Calculated properties

We ran PBEsol on K4 S1 Se1 (P4/mmm) and found that its crystallographic density Dx is 2.151 g/cm³, its mean nearest-neighbour distance is 3.205 Å, its average distance from S to its 8 nearest neighbors is 3.195 Å and its average distance from Se to its 8 nearest neighbors is 3.255 Å.
When beta-tin (I4_1/amd) (pressure: 4 GPa) is calculated with PBEsol, the average DOS within approximately ±0.2 eV of the Fermi level is 0.435 states/eV per atom, the average Fermi velocity is 13.42 10⁵ m/s, the directionally averaged bare plasma frequency is 9.485 eV, the ab-plane unscreened plasma frequency is 9.738 eV, the intraband plasma energy for polarisation parallel to the c axis is 8.958 eV and the (ρλ)_avg over directions is 7.978 10⁻¹⁶ Ω m².
When Ga1 In1 N1 Sb1 (R3m) is calculated with PBEsol, the average DOS within approximately ±0.2 eV of the Fermi level is 0.212 states/eV per atom, the directionally averaged bare plasma frequency is 3.016 eV, the ab-plane unscreened plasma frequency is 3.380 eV, the (ρλ)_avg over directions is 34.01 10⁻¹⁶ Ω m² and the in-plane ρλ product is 28.73 10⁻¹⁶ Ω m².
We ran PBE+D3 on Br2 K1 Li1 (P4/mmm) and found that its direction-averaged hole mass mh (harmonic mean) is 1.127 m_0.
We ran PBE on rock salt lithium iodide (remark: without LO-TO splitting) and found that its highest Γ-point phonon frequency is 106 cm^-1. In experiments on LiI (Fm-3m), the highest zone-centre phonon is 144 cm⁻¹ (film, far-infrared transmission).
When AlN (F-43m) is calculated with PBEsol, the atomic volume is 10.5 A^3/atom. In experiments on AlN (P63mc), the volume is 10.43 Å³/atom (diffraction).
We ran PBEsol on B2 RuGa (Pm-3m) (+2% biaxial strain in the (110) plane) and found that its lowest Γ-point phonon frequency excluding acoustic modes (imaginary reported as negative) is 186.9 cm^-1, its electron-phonon coupling constant λ is 0.722 and its electronic mean free path at T = 300 K is 4.472 nm.
We ran PBEsol on Cd1 S2 Zn1 (P-4m2) and found that its computed bandgap energy is 1.37 eV.